Calculated properties

AlClSe in Pca2_1, No. 29 / r2SCAN+rVV10 / V/N 25.8 A^3/atom
NaLiMg2F6 in R3 / r²SCAN / V/N 10.8 A^3/atom
Ca4In6Ni7 in Im-3m, No. 229 / r²SCAN / V/N 18.9 A^3/atom
Se4ThZn2 in Cccm, No. 66 / r2SCAN+rVV10 / V/N 23.7 A^3/atom
LiIn2 in P63/mmc / r²SCAN / V/N 25.7 A^3/atom
GdPtSi2 in Immm, No. 71 / r²SCAN / V/N 18.2 A^3/atom
B11C3Li2 in Pm, No. 6 / r²SCAN / V/N 7.2 A^3/atom
Ti5Sn2S12 in C2/m / r2SCAN+rVV10 / V/N 21.8 A^3/atom
F4Ni in Cmce, No. 64 / r²SCAN / V/N 11.3 A^3/atom
GeLaPt2Si in P4/nmm, No. 129 / r²SCAN / V/N 18.9 A^3/atom
AsBO4 in I-42m, No. 121 / r2SCAN+rVV10 / V/N 9.9 A^3/atom [experimental value: AsBO4 (P3121): volume = 10.25 Å³/atom (diffraction)]
H4MnO4Rb in P-1, No. 2 / r2SCAN+rVV10 / V/N 10.3 A^3/atom
Zr5Bi3 in P63/mcm / PBE / V/N 24.1 A^3/atom
Ca2ClO3V in P4/nmm, No. 129 / r²SCAN / V/N 14.3 A^3/atom
InNaPo2 in Pna2_1, No. 33 / r2SCAN+rVV10 / V/N 40.5 A^3/atom
H6MgNaNi in F-43m, No. 216 / r²SCAN / V/N 7.8 A^3/atom
AlMn2Ni in I-4m2, No. 119 / r2SCAN+rVV10 / V/N 12.5 A^3/atom
CoCrLiO7P in P1, No. 1 / r2SCAN+U / V/N 11.5 A^3/atom
As3Cr2Li in P6_3/mcm, No. 193 / PBE / V/N 16.7 A^3/atom
AlCo6Ge6 in P6/mmm, No. 191 / PBE / V/N 13.2 A^3/atom
Ba2BiI in R-3m, No. 166 / HSE06 / V/N 47.6 A^3/atom
LaRh3Si2 in Imma / r²SCAN / V/N 16.4 A^3/atom
Na4MgFe2As4 in I-42m / r2SCAN+rVV10 / V/N 21.1 A^3/atom
Cs2ZrTe3 in Cmcm / PBE / V/N 46.8 A^3/atom
Pt2Ti in Immm, No. 71 / r²SCAN / V/N 15.2 A^3/atom
CrPV in P4/nmm, No. 129, ISPIN = 1 / PBE / V/N 12.2 A^3/atom
I6K2Os in I4/mmm, No. 139 / r2SCAN+rVV10 / V/N 37.5 A^3/atom
Cl8Mn3Na2 in R-3m, No. 166 / r2SCAN+rVV10 / V/N 23.4 A^3/atom [experimental value: volume = 24.19 Å³/atom (diffraction)]
AcF4Na in P3, No. 143 / r2SCAN0 / V/N 14.8 A^3/atom
Fe2Si2Zr in I4/mmm, No. 139, ISPIN = 1 / r²SCAN / V/N 13.6 A^3/atom
Rb2NiCl6 in P63mc / r2SCAN+rVV10 / V/N 24.9 A^3/atom
beta-CrHgO4 / PBE / V/N 15.8 A^3/atom